Crystal & Symmetry & experiment & Method & Remark & ΔH_f [eV per atom] \\
\hline
PtNi7Ge7Si & Cm & - & GGA-PBE & doubtful: it includes the strain energy of another functional's geometry & -0.28 \\
NaLaZr2O6 & I-42m & - & MACE-MPA-0+D3(BJ) (machine-learned potential) & - & -3.34 \\
Ni₉Pt₂Mn & No. 123 & - & MACE-MPA-0 (machine-learned potential) & - & -0.07 \\
HfZrN2 & P-6m2 & - & LDA & doubtful: it includes the strain energy of another functional's geometry & -2.13 \\
K₂PtF₄ & No. 69 & - & GGA-PBEsol & - & -1.89 \\
TiNbC2 & R-3m & - & r²SCAN & doubtful: it includes the strain energy of another functional's geometry & -0.90 \\
Zn₅HgSe₅Te & No. 156 & - & LDA & - & -0.53 \\
WCrS₄ & No. 187 & - & GGA-PBE & doubtful: it includes the strain energy of another functional's geometry & -0.76 \\
InGa₂ScN₄ & No. 156 & - & GGA-PBEsol & - & -0.65 \\
spinel Si₃N₄ & - & formation enthalpy -776 kJ/mol (powder, oxide melt drop solution calorimetry) & rSCAN & doubtful: it includes the strain energy of another functional's geometry & -1.08 \\
MgAgZnSn & No. 216 & - & PET-OMAD-S (machine-learned potential) & - & -0.03 \\
Ba₂FeNbO₆ & No. 225 & - & PBE+U & - & -2.93 \\